Simulation summary

With HSE, we obtain for ZrPtGe in F-43m a calculated VBM–CBM gap of 1.58 eV.
Calculations on CsCu3SeS2 in P42/mmc with r²SCAN yield a net magnetic moment μ of 0.00 μ_B/atom.
With r²SCAN, we obtain for NiSc5N4 in P63/mmc a bulk elastic modulus of 166 GPa.
With r²SCAN+rVV10, we obtain for Zr3TiO8 in P21 a volume of 11.2 Å3/atom.
With r²SCAN+rVV10, we obtain for ordered W0.5Mo0.5SeS in P-6m2 a volume of 19.4 Å3/atom.
Calculations on Ga3GeSbAs2 in Imm2 with r²SCAN yield a ΔHf of -0.28 eV/atom.
With r²SCAN+U, we obtain for MnAlF6 in P-1 a ΔHf of -3.30 eV/atom.
Calculations on LuCuO3 in Pbcm with r²SCAN+U+rVV10 with independent particles and r²SCAN+U+rVV10's gap yield a spread in the absorption edge across light polarizations of 0.03 eV and an independent-particle electronic dielectric constant of 8.01.
With r²SCAN, we obtain for BiSb3 in R3m a ΔHf of 0.00 eV/atom.
Calculations on ordered WSe0.5S1.5 in P63/mmc with r²SCAN+D4 yield a shear modulus of 39 GPa and a Young's modulus E of 95 GPa.
Calculations on LiTa3O8 in C2/c with HSE yield a κL along the highest-κL direction (BTE, HSE06, 300 K) of 3.41 W/mK.
With r²SCAN+D4, we obtain for Ge6As2P6Se3 in P31m a net magnetic moment μ of 0.00 μ_B/atom.
With r²SCAN, we obtain for ordered Hf0.5Ti0.5O2 in Pbcn a shear modulus of 96 GPa and a Young's modulus E of 249 GPa.
Calculations on BaTaO3 in Pm-3m with r²SCAN+rVV10 yield a volume of 13.6 Å3/atom.
Calculations on Tc7Ni in P-6m2 (spin-orbit: if heavy) with linear response in r²SCAN yield an EPC constant λ of 0.99.
With r²SCAN, we obtain for Cs2RbSrSiS4Br in P21/c a shear modulus of 9 GPa and a Young's modulus E of 23 GPa.
Calculations on 15R-zinc monosulfide in R3m with r²SCAN yield a calculated smallest direct band-gap energy Eg,dir of 2.73 eV. Experimentally, ZnS (zincblende, F-43m) has a band gap of 3.66 eV (300 K, direct).
Calculations on FeAlN2 in P-4m2 with hybrid HSE06, at 300 K with vibrations yield a quasi-harmonic atomic volume at room temperature (HSE06) of 10.98 Å3/atom.
With r²SCAN+U, we obtain for scheelite-type barium tungsten oxide (temperature: 300) a r2SCAN+U Boltzmann-transport lattice thermal conductivity κl along the highest-κ direction at room temperature of 2.68 W/mK, an average lattice thermal conductivity of the isotopically pure crystal at room temperature (BTE, r2SCAN+U) of 2.57 W/mK, a Γ_4ph/Γ_total of heat-carrying phonons at room temperature (r2SCAN+U, BTE) of 8.9 %, a mean free path at which the normalized cumulative κph reaches 0.5 at room temperature in r²SCAN+U BTE calculations of 20.3 nm, a κL along a at room temperature (BTE, r2SCAN+U) of 2.68 W/mK and a b-axis lattice thermal conductivity κl at room temperature from Boltzmann transport theory at the r²SCAN+U level of 2.68 W/mK. When it is measured, the thermal conductivity is 2.32 W/(m K) (in the basal plane, at 323 K, by the laser flash method, on a single crystal).
With r²SCAN, we obtain for AgIr3O8 in Cmmm a volume of 11.1 Å3/atom.
Calculations on ScNi4In in F-43m with r²SCAN yield a shear modulus of 70 GPa and a Young's modulus E of 184 GPa.
Calculations on Li2Sr3Ge3 in Cmcm with r²SCAN+rVV10 yield a volume of 25.0 Å3/atom.
With phonons alone in r²SCAN, at 300 K, we obtain for Y2Sc3Se5 in R-3m a mean free path of conduction electrons at room temperature with the r2SCAN meta-GGA of 2.0 nm.
With r²SCAN+rVV10, we obtain for LiCdBSe3 in Cc a volume of 21.7 Å3/atom.
Calculations on monoclinic tungstia in P21/c with HSE06, on the structure from r²SCAN+U yield an optical dielectric constant ε∞ calculated with HSE06 of 4.99. Measurements on it find an electronic permittivity of 5 (300 K).
Calculations on LiInS2 in Fd-3m with r²SCAN with the gap of HSE06, with independent particles yield a largest principal refractive index in the long-wavelength limit of 2.45 and a single-oscillator energy E0 of 6.4 eV.
With r²SCAN+rVV10, we obtain for a (0 1 0) slab of GaSCl in Pnnm an E_surf of 0.10 J/m^2.
With r²SCAN with the coupling to phonons, we obtain for V3SiC in Cmcm (spin-orbit: if heavy) a linear specific heat coefficient γel (r2SCAN, incl. any SOC correction) of 9.49 mJ/(mol K²).
With r²SCAN+rVV10, we obtain for Zn2BeTe3 in Cmc21 a shear modulus of 30 GPa and a Young's modulus E of 75 GPa.
Calculations on HgTe2 in Pa-3 with r²SCAN+rVV10 yield a volume of 31.7 Å3/atom.
Calculations on LuCu6Ta7O22 in P-1 with r²SCAN+U yield a net magnetic moment μ of 0.00 μ_B/atom.
Calculations on V2Mo2O11 in R-3m with DD-r²SCANH with spin-orbit coupling yield a calculated VBM–CBM gap of 1.82 eV.